First-principles data

ordered HfTa0.5Nb0.5Si [Immm, #71] by PBEsol+DMFT → calculated band gap 0.00 eV
Y-Au-Ag-Al compound YAuAgAl [Imm2, #44] by HSE06 → volume 19.7 Å³/atom
ordered Ag2ZnIn0.5Ga0.5 [Cmmm, #65] by r²SCAN → formation energy 0.03 eV/atom
Ca3La2 [C2/m] by r²SCAN → volume 40.9 Å³/atom
YScCu2Ga2 [P-3m1], at 6 GPa by r²SCAN (remark: without LO-TO splitting) → highest zone-center phonon frequency 263 cm-1
lanthanum iron zinc oxide La2FeZnO6 [R-3, #148], at 5 GPa by r²SCAN → density of states within about 0.2 eV of the Fermi level 0.138 states/eV per atom, spin polarisation near the Fermi level 100 %, largest spin moment on one atom 3.418 μB
CaScRh2 [P4/mmm], on the lattice of CaYRh2 by r²SCAN → resistivity from phonons at 300 K (in the basal plane) 4.619 μΩ cm, resistivity from phonons at 300 K (along c) 5.002 μΩ cm, electron-phonon coupling constant λ 0.111, electrons' mean free path at 300 K 29.92 nm
Sb2SnSe5 [P1], -2.4% biaxial strain in the (001) plane, other dimensions held by evGW@r2SCAN → calculated smallest direct gap 2.605 eV
SrBeSbH [P3m1, #156] by DD-PBE0 → calculated smallest direct gap 2.724 eV
Al2InBNP3 [Cm, #8] by HSE06 → hole mass (harmonic mean over directions) 0.292 m_e, energy of mixing from Al3BNP3 and In3BNP3 in the Cm structure -68.57 meV/atom
ordered Mg0.5Hg0.25Zn0.25S [P-4m2, #115] by optB88-vdW → volume 23.1 Å³/atom
ScSbO4 [Cmmm] by PBEsol → lowest optical phonon at the zone centre (negative if imaginary) 116.3 cm⁻¹, mean electronic relative permittivity 4.605, mean lattice thermal conductivity at 300 K 29.38 W/(m K), mean lattice thermal conductivity at 300 K with a single isotope of each element 29.53 W/(m K), long-wavelength refractive index (mean over directions) 2.146
Au-Ag-In compound AuAg2In [P4/mmm, #123] by PET-OMAD-S (machine-learned potential) → bulk modulus 100 GPa
Cs2BaCaZnSe4 [Cm] by PBEsol → calculated band gap 1.62 eV
Ta-Pd-Ni compound TaPd2Ni [P4/mmm, #123], -3.6% biaxial strain in the (001) plane by HSE03 → volume 13.8 Å³/atom
aluminum selenide Al2Se5 [C2/m, #12], -3% uniaxial strain along [010], other dimensions held by LDA → lowest optical phonon at the zone centre (negative if imaginary) 54.23 cm⁻¹
CoAsO4 [C2/m], at 4 GPa by MACE-MPA-0+D3(BJ) (machine-learned potential) (remark: without LO-TO splitting) → highest zone-center phonon frequency 624 cm-1
CaPd2GeSi [I4mm, #107] by PBEsol → phonon-limited resistivity at 300 K 20.8 μΩ cm
ordered In0.25Ga0.25Al0.5P0.5Sb0.5 [Pm, #6] by r²SCAN → hole mass (harmonic mean over directions) 0.231 m_e, highest zone-centre vibration of the computed cell 432.8 cm⁻¹, energy of mixing from GaAlPSb and InAlPSb in the Pmc21 structure 11.13 meV/atom
Au2SbAsS4 [P1, #1] by r²SCAN → calculated band gap 1.28 eV
niobium rhodium tin antimonide Nb4Rh4Sn3Sb [P-43m, #215] by optB88-vdW → volume 19.9 Å³/atom
beryllium mercury lead arsenide BeHgPb2As4 [I-42m, #121], on the lattice of BeHgSn2As4 by HSE06 → calculated band gap 0.00 eV
Ru-Al compound RuAl [P213, #198] by r²SCAN → volume 13.8 Å³/atom; vs observed: RuAl (Pm-3m): volume = 13.39 Å³/atom (diffraction)
MgZrGa6 [P4/mmm] by HSE06 (remark: doubtful: the k-mesh, or the interpolation on it, may be too coarse) → density of states within about 0.2 eV of the Fermi level 0.353 states/eV per atom
BiSb3O8 [C2, #5], +3% biaxial strain in the (001) plane by r2SCAN+D4 → calculated smallest direct gap 2.915 eV
In-Al-Bi compound In2AlBi3 [Cm, #8] by PBEsol → density of states within about 0.2 eV of the Fermi level 0.421 states/eV per atom
cesium sodium aluminum fluoride Cs2NaAlF6 [Fm-3m, #225] by r²SCAN → static dielectric constant 6.8
ordered Sc0.75Al0.25N [C2/m, #12], -0.75% biaxial strain in the (001) plane by HSE06 → calculated band gap 1.31 eV
In4Al3PAs6 [R3m] by r²SCAN → calculated band gap 0.92 eV
Mg2SiO4 [P-3m1, #164], +1.5% biaxial strain in the (0001) plane by r²SCAN (remark: without LO-TO splitting) → highest zone-center phonon frequency 981 cm-1; vs observed: unstrained Mg2SiO4 (Fd-3m): highest zone-centre phonon = 834 cm⁻¹ (Raman)
Li2ZnSiS4 [Pmn21, #31] by PBEsol → bulk modulus 47 GPa
MgAg2SiSe4 [I-4], on the lattice of MgAg2SiS4 by HSE06 → calculated smallest direct gap 2.694 eV